PET-OMAD-S (machine-learned potential) gives Ca2AlGeP (P2_1/m, no. 11) a volume of 23 Å³ per atom.
DFT (r2SCAN) predicts that LaCo2Ga5 (Immm) has a volume of 17 Å³ per atom.
revTPSS predicts that ScAuGaAl4 (P4/mmm, no. 123) has a volume of 18 Å³ per atom.
GAM gives Sr2LaRuO6 (R-3) (remark: not the ground state) a volume of 15 Å³ per atom.
r2SCAN+SOC predicts that RuPtO4 (Cmmm, no. 65) has a volume of 11 Å³ per atom.
Measurements on AgTlSe2 (P-31m) find a volume of 28.01 Å³/atom (diffraction). MACE-MPA-0 (machine-learned potential) predicts that AgTlSe2 (R-3m) has a volume of 24 Å³ per atom.
DFT (PBEsol) predicts that Ti4GaC2S (P-6m2, no. 187) has a volume of 13 Å³ per atom.
DFT (r2SCAN) predicts that TaNb3B3C (Cm, no. 8) has a volume of 11 Å³ per atom.
mBEEF predicts that V2CSb (P63/mmc) has a volume of 13 Å³ per atom.
As measured, unstrained AgInSe2 (I-42d) has a volume of 27.27 Å³/atom (diffraction). HSEsol gives AgInSe2 (R-3m) (-0.75% uniaxial strain along [1-100]) a volume of 22 Å³ per atom.
DFT (LDA) gives MoNi2Ga (P4/mmm, no. 123) a volume of 12 Å³ per atom.
PET-MAD-S 1.6 (machine-learned potential) gives BaSr2Pb3SeS5 (Cm, no. 8) a volume of 29 Å³ per atom.